MACE-MPA-0 (machine-learned potential) run on tetragonal Co3RhFe4 (space group #123), (001) biaxial strain, ε = -1.2% finished: V/N = 12.1 Å³/atom
DFT-LDA run on tetragonal BiNaO2 (space group #99) (remark: doubtful: it relaxed to a cell whose proportions differ from the given one's by over 8%) finished: theoretical minimum direct band gap = 1.178 eV
HSE06@PBE run on Ga2AlP3 (space group Cc), +2.25% uniaxial strain along [001] finished: theoretical energy gap = 2.17 eV
PBE+D3(BJ) run on orthorhombic SbSI (antimony sulfoiodide) (space group #62), (001) biaxial strain, ε = +2% (remark: doubtful) finished: directional harmonic mean hole mass ⟨1/mh*⟩⁻¹ = 0.470 mₑ
r2SCAN meta-GGA run on tetragonal SnTiBa2O6 (space group #123), (110) biaxial strain, ε = +1% finished: theoretical minimum direct band gap = 3.155 eV
PBE+U run on rhombohedral ZnCoO2 (space group #166), initial space group R-3m (remark: not the ground state) finished: maximum site-projected spin moment = 2.643 Bohr magnetons
LAK run on hexagonal Sc7Mg (space group #187), (0001) biaxial strain, ε = +2.4% finished: theoretical energy gap = 0.00 eV
DFT (PBE) run on AlBN2 (space group R3m), -1% biaxial strain in the (0001) plane finished: lowest zone-centre optic mode frequency (negative when imaginary) = 304.4 cm^-1
MACE-MPA-0 (machine-learned potential) run on rhombohedral Cu2Pt3Co3 (space group #160) finished: polycrystalline shear modulus in the Voigt-Reuss-Hill approximation = 80.51 GPa, Hill Young's modulus EH = 213.0 GPa, elastic modulus C11 = 356.3 GPa, elastic modulus C12 = 154.6 GPa, elastic modulus C13 = 122.5 GPa, elastic modulus C33 = 302.2 GPa
vdW-DF-cx run on rhombohedral Sc2PbB2S7 (space group #155) finished: electron band mass = 2.41 mₑ
MACE-MPA-0 (machine-learned potential) run on NbZrMo2Si8 (space group Amm2) (remark: doubtful: it relaxed to a cell whose proportions differ from the given one's by over 8%) finished: ΔEf = -0.35 eV/atom
DFT (PBEsol) run on rock-salt sodium hydride (remark: without LO-TO splitting) finished: maximum zone-center phonon frequency (no LO-TO splitting) = 527 cm^-1 [expt.: highest zone-centre phonon 500.3 cm⁻¹ (powder, zone-centre TO phonon)]
SCAN run on rock-salt SrTe (space group Fm-3m) finished: electron band mass = 0.36 mₑ
HSE06@PBE run on MgCd4O5 (space group Cm), at 10 GPa finished: theoretical energy gap = 1.46 eV
r2SCAN meta-GGA run on monoclinic Mg6O5S (space group #10), uniaxially strained by -2.25% along [010] finished: theoretical energy gap = 2.50 eV
DFT (PBE) run on rock-salt germanium monosulfide (space group #225), under an applied pressure of 2 GPa finished: V/N = 19.5 Å³/atom [expt.: GeS (Pnma) at ambient pressure: volume 20.48 Å³/atom (diffraction)]
PBE+U run on BaSrCoNiO5 (space group Pmmm) (remark: doubtful: the run may have ended in a false, metastable or unconverged electronic or spin state) finished: density of states within about 0.2 eV of the Fermi energy = 0.492 states/eV per atom, spin polarization near the Fermi level = -88.69 %, maximum site-projected spin moment = 3.127 Bohr magnetons
PBE+U run on V5Ag7O12 (space group C2) finished: maximum site-projected spin moment = 1.930 Bohr magnetons
WC run on tetragonal CsKClI (space group #123), under an applied pressure of 1 GPa finished: electron band mass = 0.40 mₑ
r2SCAN meta-GGA run on cubic Si7C (space group #215), (111) biaxial strain, ε = +1.6% finished: density of states within about 0.2 eV of the Fermi energy = 0.033 states/eV per atom
DFT (PBE) run on ZnSe (zinc selenide), (001) biaxial strain, ε = -1.5% (remark: without LO-TO splitting) finished: maximum zone-center phonon frequency (no LO-TO splitting) = 201 cm^-1 [expt.: unstrained ZnSe (zinc blende, F-43m): highest zone-centre phonon 205 cm⁻¹ (powder, 300 K, Raman scattering)]
PET-OMat-S (machine-learned potential) run on trigonal GaInN2 (space group #156), +2% biaxial strain in (10-10), no Poisson relaxation finished: strain energy per atom = 11.09 meV/atom, avg. in-plane stress (+ = tension) = 6.106 GPa
HSE06 hybrid DFT run on NaCuH2Se2 (space group Pccm) finished: theoretical energy gap = 2.45 eV
rev-vdW-DF2 run on tetragonal TiZr2HfO8 (space group #121), uniaxially strained by +1.5% along [110] finished: theoretical minimum direct band gap = 3.538 eV